DFT results

At the r²SCAN+rVV10 level, cubic GaAs shows a cell volume per atom of 22.5 A^3/atom. In the lab, it shows a volume of 22.59 Å³/atom (diffraction).
According to MACE-MPA-0 (machine-learned potential), HgZnSSe (P3m1) has a cell volume per atom of 25.2 A^3/atom.
At the DFT-r2SCAN level, tetragonal CuO (P4₂/mmc) (+2% strain applied along the [110] axis) shows a cell volume per atom of 10.7 A^3/atom. In the lab, unstrained CuO (C2/c) shows a volume of 10.13 Å³/atom (diffraction).
According to PET-OMat-S (machine-learned potential), monoclinic Co₆Pd (C2/m) ((001) plane strained biaxially by -1.2%) has a cell volume per atom of 11.4 A^3/atom.
At the DFT-r2SCAN level, cubic InGa (Pm3̄m) shows a cell volume per atom of 22.5 A^3/atom.
According to SevenNet-l3i5 (machine-learned potential), hcp Cu ((101̄0) plane strained biaxially by +2.25%) has a cell volume per atom of 12.0 A^3/atom. When unstrained Cu (Fm-3m) is measured, the volume is 11.50 Å³/atom (diffraction).
According to EAM (force field), tetragonal CoPtPd₂Ni₄ (P4mm) has a cell volume per atom of 12.3 A^3/atom.
At the PET-OMAD-S (machine-learned potential) level, orthorhombic ZrTaNbN₃ (Imm2) ((001) plane strained biaxially by -1.2%) shows a cell volume per atom of 10.8 A^3/atom.